formula  symmetry  system  method  remark  result  measured
IrCu3  Pnma  -  the RPA on formation and cohesion (on r2SCAN's orbitals)  -  RPA cohesive energy 4.22 eV/atom; formation energy E_f at the RPA level 0.031 eV/atom  -
Y2Ru3Ge5  Ibam  -  r2SCAN+rVV10  -  mass density 8.07 g/cc; decomposition energy ΔEd (compound minus competing phases) -40 meV per atom; E_coh 5.60 eV/atom; density of states at the Fermi energy 0.14 per eV per atom  -
K2WO4  C2/m  -  the RPA on the volume (on r2SCAN's orbitals)  -  equilibrium volume V0 within the random phase approximation (RPA) 18.07 Å³ per atom  volume = 18.36 Å³/atom (diffraction)
(10-12)-oriented Ba3MnN3 surface  P63/m  -  r²SCAN  -  work function Φ 2.0 eV  -
(1-10)-oriented C22H4O2F8 surface  P-1  -  r2SCAN+rVV10  -  γ_surf 0.2 J/m2  -
Ba2Ni3N2  Aea2  -  PBEsol+DMFT at 600 K with a fixed double counting, paramagnetic  -  DMFT bandgap Eg in the PM phase 0.0 eV; DFT+DMFT mass enhancement factor 1.62; Sommerfeld parameter γ per f.u. in dynamical mean-field theory (DMFT) 24.3 mJ/(mol K²); largest equal-time local moment along one axis in DMFT 1.07 Bohr magnetons; max. long-lived local moment mz (DMFT, PM phase) 0.21 Bohr magnetons  -
Mo6ZnSi  Pm-3  (201) surface  r²SCAN  -  work function Φ 4.5 eV  -
La2SnS5  Pbam  -  HSE  -  calculated band gap 0.6 eV  -
cubic ZnTe  -  -  r2SCAN+rVV10  -  V/N 28 Å³ per atom  volume = 28.22 Å³/atom (diffraction)
gahnite (ZnAl2O4)  -  -  G₀W₀@r2SCAN (with r2SCAN's spin-orbit coupling added)  -  calculated minimum direct band gap (G0W0+SOC) 7.22 eV; calculated G₀W₀+SOC gap difference Eg(direct) − Eg(fundamental) 0.02 eV  -
La2ZnGa3  Fmmm  -  r²SCAN  -  E_form -0.7 eV/atom  -
In2GeI8  C2/m  -  r2SCAN+rVV10  the crystal is unstable  decomposition energy for loss of solid I 0.30 eV per I atom  -
rock-salt CaTe  Fm-3m  (100) surface  r²SCAN  -  γ_surf 0.3 J/m2  -
(11-22)-oriented EuGe2-type CaSi2 surface  -  -  r²SCAN  -  work function Φ 3.4 eV  -
YP5  P21/m  -  r2SCAN+rVV10  -  mass density 3.34 g/cc; decomposition energy ΔEd (compound minus competing phases) -34 meV per atom; E_coh 4.34 eV/atom  -
Mg2Al2Se3S2  P-3m1  -  HSE  -  calculated band gap 2.3 eV  -
KAlH4  Pnma  -  HSE  -  calculated band gap 6.2 eV  -
Ni2V4O9  Cc  -  the RPA on the spins' coupling (on r2SCAN+U's orbitals)  -  E_AFM − EFM (RPA) -26 meV per magnetic atom  -
Fe3B2  P4/mbm  (221) surface  GGA-PBEsol  -  γ_surf 3.0 J/m2  -
Nd11Cu4In9  Cmmm  -  r²SCAN  4f moments left out  net spin moment 0.0 Bohr magnetons per atom  -
(014)-oriented Pt11In5 surface  P2/m  -  r²SCAN  -  work function Φ 4.9 eV  -
MgSc6Si2Se14  P3  -  r²SCAN  -  E_form -1.4 eV/atom  -
InGeSe  R-3m  -  HSE  -  calculated direct band gap 0.75 eV; calculated band gap including spin-orbit coupling 0.72 eV  -
Hg2CdS3  Cc  -  r2SCAN+rVV10  -  V/N 25 Å³ per atom  -